DFT (LDA) run on cubic ThSi2 [Fm-3m, cubic] finished: mean atomic volume = 25 Å³/atom; vs observed: ThSi2 (P6/mmm): volume 19.35 Å³/atom (diffraction)
DFT (LDA) run on trigonal Ga6AsN5 [P31m, trigonal] finished: harmonic average of the effective mass of holes over crystal directions = 0.283 mₑ
MACE-MPA-0 (machine-learned potential) run on cubic MnY2Se4 [Fd-3m, cubic] finished: mean atomic volume = 28 Å³/atom
DFT-PBEsol run on rhombohedral VScC2 [R-3m, rhombohedral] finished: N(E) within ~0.2 eV of E_F = 0.225 states/eV per atom, average v_F = 3.968 10⁵ m/s
HSE06@PBE run on MgCd2ZnS4 [P3m1], P3m1 order with 30% unlike pairs finished: calculated bandgap = 2.6 eV
PBE+U run on monoclinic Mn2CrTlO6 [P2_1/c, monoclinic] finished: E_form = -1.7 eV per atom
DFT-PBEsol run on AgTlI2 [I4/mcm], -0.5% biaxial strain in the (001) plane finished: lowest optical phonon frequency at Γ (imaginary shown as negative) = 21.64 cm^-1
DFT-PBE run on Sc2YAl3O9 [Cmmm], at 4 GPa finished: distance from Al to its farthest first-shell neighbor = 1.852 Å, ΔV/V_0 = -2.112 %
PET-OMAD-S (machine-learned potential) run on cubic Cu2Mg [Fd-3m, cubic], -2.25% biaxial strain in the (111) plane finished: mean atomic volume = 13 Å³/atom; vs observed: unstrained Cu2Mg (Fd-3m): volume 14.42 Å³/atom (diffraction)
DFT-PBE run on monoclinic NbTa3Hf2C6 [Cm, monoclinic] finished: mean bond length between the Nb site and its 6 nearest neighbours = 2.275 Å
PET-OMat-S (machine-learned potential) run on trigonal CuPt2Co5 [P3m1, trigonal] finished: E_form = 0.0 eV per atom
MACE-MPA-0+D3(BJ) (machine-learned potential) run on Se [P3121], +1.2% shear strain between [0001] and [11-20] (remark: doubtful: it relaxed to a cell whose proportions differ from the given one's by over 8%) finished: E_strain = 0.139 meV/atom, shear stress = 0.126 GPa
PBE+D3(BJ) run on NaLiNbSe2 [P3m1] finished: ρ_calc = 4.492 g/cc, avg. NN distance r_NN = 2.652 Å, unit-cell parameter a = 3.487 Å, cell length c = 9.856 Å, average distance from the Se site to the atoms in its nearest-neighbour shell = 2.704 Å
LAK run on rhombohedral NbTaLi2O6 [R-3, rhombohedral], +2% biaxial strain in the (0001) plane finished: calculated bandgap = 3.4 eV
MACE-MPA-0 (machine-learned potential) run on tetragonal SnTiPb2O6 [I4mm, tetragonal] finished: lowest optical phonon frequency at Γ (imaginary shown as negative) = -73.71 cm^-1
DFT-r2SCAN run on tetragonal NbTaO5 [I4mm, tetragonal] finished: calculated bandgap = 1.7 eV
DFT-r2SCAN run on Ag2PdSn [Pm] finished: N(E) within ~0.2 eV of E_F = 0.336 states/eV per atom
HSE06@PBE run on MgZnO2 [P4/mmm], -4.5% uniaxial strain along [100], other dimensions held finished: calculated bandgap = 3.8 eV; vs observed: Mg0.5Zn0.5O (alloy): band gap 4.5 eV (film, metastable solid solution)
DFT-PBE run on MgCu2VO4 [P-6m2] finished: E_form = -1.4 eV per atom
MACE-MPA-0 (machine-learned potential) run on tetragonal In3Ag2RhCe [P-4m2, tetragonal] (remark: without LO-TO splitting) finished: maximum zone-center phonon frequency (no LO-TO splitting) = 187 cm^-1
DFT-PBEsol run on Ag3In [P-3m1], -2.4% biaxial strain in the (0001) plane finished: lowest optical phonon frequency at Γ (imaginary shown as negative) = 45.08 cm^-1
DFT-PBE run on orthorhombic ordered GeS0.25Se0.75 [Pmmm, orthorhombic] finished: calculated bandgap = 0.0 eV; vs observed: GeS0.25Se0.75 (alloy, Pnma): band gap 1.27 eV (nanostructure, diffuse reflectance)
DFT-PBE run on tetragonal CuTiPtMo9 [P4mm, tetragonal], on the lattice of Mo9PtNiCu finished: N(E) within ~0.4 eV of E_F = 0.872 states/eV per atom
MACE-MPA-0 (machine-learned potential) run on HgZn3Se4 [Cm] finished: Voigt–Reuss–Hill shear modulus = 20.01 GPa, Hill Young's modulus E_H = 53.13 GPa, Poisson's ratio from the Hill-averaged bulk and shear moduli = 0.328, speed of sound (longitudinal, polycrystalline) = 3.663 km s⁻¹, shear sound speed (polycrystalline) = 1.854 km s⁻¹, θ_D^el = 210.5 K